- ZnCN₂ (zinc cyanamide) [P6₃/mmc]: DFT (LDA) calculated band gap 1.53 eV; vs lab value: ZnCN2 (I-42d): band gap 4.32 eV (indirect gap)
- LiSc₂Mg₂ [I4/mmm], (100)-plane biaxial strain: +2%: MVS calculated band gap 0.00 eV
- Ga₂Ir₂Ca [P4/mbm]: SCAN calculated band gap 0.00 eV
- Si₂H₄O₂SSe [Pc], at 3 gigapascals: optB88-vdW calculated band gap 3.26 eV